PBEsol0 gives Al$_2$As$_2$In$_3$P$_3$ (R3m, #160) ((0001) plane strained biaxially by -3.6%) a calculated lowest direct bandgap of 1.922 eV.
TM gives chalcopyrite InLiSe$_2$ a calculated lowest direct bandgap of 1.915 eV. As measured, InLiSe2 (Pna21) has a band gap of 2.8 eV (295 K, optical absorption).
LDA predicts that Ge$_{10}$H$_{16}$O$_5$ (P1, #1) (at p = 2 GPa) has a calculated lowest direct bandgap of 2.972 eV.
QSGW predicts that 2H-AlCuO$_2$ (+2.4% [11-20] uniaxial strain) has a calculated lowest direct bandgap of 4.921 eV.
r²SCAN gives ordered MgSe$_{0.125}$Te$_{0.875}$ (Fmm2, #42) ((100) plane strained biaxially by -1.5%) a calculated lowest direct bandgap of 2.922 eV.
r²SCAN gives Cu$_2$In$_2$STe$_3$ (C2, #5) (+2.4% [001] uniaxial strain) a calculated lowest direct bandgap of 0.374 eV.
HSE06+D3 predicts that C$_6$H$_{10}$Cl$_4$N$_4$Pt (P-1, #2) (at p = 1 GPa) has a calculated lowest direct bandgap of 4.011 eV.
r2SCAN+D3(BJ) gives AlIn$_2$Se$_2$Te (Cm, #8) ((001) plane strained biaxially by -3%) a calculated lowest direct bandgap of 1.750 eV.